Compound  Space group  Method  Atomic volume [A^3/atom]  experiment
MoGa15Si8Te8  C2  r²SCAN+rVV10  25.5  -
Na4CoO3  Cc  r²SCAN+rVV10  14.2  volume = 14.67 Å³/atom (diffraction)
As2Se6S  C2/m  r²SCAN+D4  22.6  -
PbBi2TeSe3  P21/m  r²SCAN+rVV10  32.2  -
Nb3WSe8  P63/mmc  r²SCAN+rVV10  21.6  -
Ca2BiVO6  Cmc21  HSE06  14.9  -
Ti5NbO12  C2/m  r²SCAN  10.7  -
CoSb2O6 (cobalt antimonate)  P-31m  r²SCAN+U  11.6  CoSb2O6 (P42/mnm): volume = 11.14 Å³/atom (diffraction)
higher manganese silicide Mn4Si7  -  r²SCAN  11.7  volume = 12.12 Å³/atom (diffraction)
Sc2TiPt3  Immm  r²SCAN  17.6  -
CaIrB  Cmce  r²SCAN  18.0  -
Mg2CdZnS4  I-42m  r²SCAN+rVV10  22.2  -